Computed values

- Ag2MgSiTe4 in I-42m, (100)-plane biaxial strain: -1%: r²SCAN volume 31 Å³ per atom
- Br5CdClIrRb in P1: HSE06 volume 34 Å³ per atom
- GaNiTi in I4mm: r²SCAN volume 14 Å³ per atom; vs measured: GaNiTi (P-62m): volume = 14.08 Å³/atom (diffraction)
- BaMgSiSn2 in I-4m2: MS2 volume 28 Å³ per atom
- Ga2Se5 in I4/m: HSE06 volume 25 Å³ per atom
- TiAl6 in C2/m: BEEF-vdW volume 16 Å³ per atom
- AuHfIn in F-43m: r²SCAN volume 22 Å³ per atom
- AgNb8 in I4/mmm, (001)-plane biaxial strain: -1%: r²SCAN volume 18 Å³ per atom
- CuRh3 in I4/mmm: HISS volume 13 Å³ per atom
- BaRu2Sb2 in I4/mmm: PET-OMat-S (machine-learned potential) volume 25 Å³ per atom
- Ba4CdZn in P2/m: GGA-PBEsol volume 42 Å³ per atom
- I6LiNaZn2 in Cm: r²SCAN volume 35 Å³ per atom
- AgBa2Ga in R3m: HSE06 volume 43 Å³ per atom
- CInV2 in P6_3/mmc: HSE06 volume 13 Å³ per atom
- Ba2AuAs in Fm-3m: GGA-PBEsol volume 30 Å³ per atom
- orthorhombic lanthanum tantalate, +1% [010] uniaxial strain: rev-vdW-DF2 volume 14 Å³ per atom; vs measured: unstrained LaTaO4 (Cmc21): volume = 13.63 Å³/atom (diffraction)
- Cd2Hg3Se5 in R3m: Stillinger-Weber (force field) volume 28 Å³ per atom
- TiCoSi in Pnma: PET-OMAD-S (machine-learned potential) volume 13 Å³ per atom
- S5SeSn3 in P31m, (0001)-plane biaxial strain: -0.75%: HSE06+D3(BJ) volume 22 Å³ per atom
- CuHfZr2 in P4/mmm, (001)-plane biaxial strain: -0.8%: optB88-vdW volume 20 Å³ per atom
- YCoSi2 in Cmcm: PET-OMat-S (machine-learned potential) volume 16 Å³ per atom
- BaHIO in P6_3mc: optB88-vdW volume 26 Å³ per atom
- Au2BrI in P-42_1m, -1% [110] uniaxial strain: HSE06+D3(BJ) volume 29 Å³ per atom
- Pt2S2Se4Zr in Cm: r2SCAN+D3(BJ) volume 22 Å³ per atom